{"formula": "alpha-quartz-type GaAsO4", "sg": "P3121", "xc": "PBE+D3, Reuss's bound, as under hydrostatic pressure", "bulk elastic modulus [GPa]": 36}
{"formula": "NdFeO3", "sg": "Pnma", "case": "on the r2SCAN+U structure", "experimental value": "ordered moment 4.6 μB (orthorhombic perovskite, for Fe, neutron diffraction)", "xc": "PBEsol with its own U and V", "remark": "4f moments left out", "μ_spin(Fe) [Bohr magnetons]": 3.89}
{"formula": "LiMnPO4", "sg": "Pnma", "xc": "r²SCAN+D3", "remark": "D3 may have made this false", "enthalpy of formation [eV/atom]": -2.48}
{"formula": "KPb2Cl5", "sg": "P21/c", "experimental value": "shear modulus 14.3 GPa (monoclinic, G66 component), Young's modulus 24.9 GPa (E2, approximate)", "xc": "r²SCANh", "remark": "it relaxed far from the starting structure", "polycrystalline shear modulus G [GPa]": 12.2, "isotropic Young's modulus [GPa]": 31.5, "Poisson coefficient ν in the isotropic approximation": 0.286, "elastic constant C11 [GPa]": 44.7, "elastic constant C12 [GPa]": 17.7, "elastic constant C13 [GPa]": 20.4}
{"formula": "rock-salt lithium chloride", "sg": "#225", "experimental value": "zone-centre TO phonon 191 cm⁻¹ (table mostly at 300 K)", "xc": "PBE+D3", "zone-center TO phonon frequency [1/cm]": 213}
{"formula": "iridarsenite (iridium diarsenide)", "experimental value": "a = 6.055, b = 6.072, c = 6.159 Å (powder, on the paper's own axes)", "xc": "vdW-DF3-opt2", "unit-cell parameter a [Å]": 6.107, "lattice parameter b [Å]": 6.119, "c-axis length [Å]": 6.213, "β angle [degrees]": 113.12}
{"formula": "ilmenite NiTiO3", "sg": "R-3", "experimental value": "static permittivity 14.83 (powder, 0 K, capacitance at 1 kHz)", "xc": "r²SCAN, with HSE06's ε∞", "εs": 19.0}
{"formula": "rhenium monosilicide (ReSi)", "sg": "#198", "experimental value": "formation enthalpy -52.9 kJ/mol (298 K)", "xc": "DFT (LDA)", "enthalpy of formation [eV/atom]": -0.35}
{"formula": "Y₂Mo₄O₁₅", "sg": "#14", "experimental value": "a = 6.811, b = 9.583, c = 10.512 Å (monoclinic, single crystal, 293 K, single-crystal X-ray diffraction, on the paper's own axes)", "xc": "MS2", "unit-cell parameter a [Å]": 6.815, "lattice parameter b [Å]": 9.600, "c-axis length [Å]": 10.617, "β angle [degrees]": 105.15}
{"formula": "cubic tin telluride", "experimental value": "a = 6.313 Å (300 K)", "xc": "r²SCAN+D3", "unit-cell parameter a [Å]": 6.327}
{"formula": "boron carbide (B₄C)", "sg": "#8", "xc": "rev-vdW-DF2", "remark": "in the model cell's axes, which needn't be the real crystal's", "elastic constant C11 [GPa]": 497, "elastic constant C12 [GPa]": 101, "elastic constant C13 [GPa]": 95.0, "elastic constant C33 [GPa]": 550, "elastic constant C44 [GPa]": 202, "elastic constant C66 [GPa]": 184}
{"formula": "cesium tetrachlorocuprate (Cs₂CuCl₄)", "sg": "#62", "xc": "optB88-vdW", "μ_spin(Cu) [Bohr magnetons]": 0.49}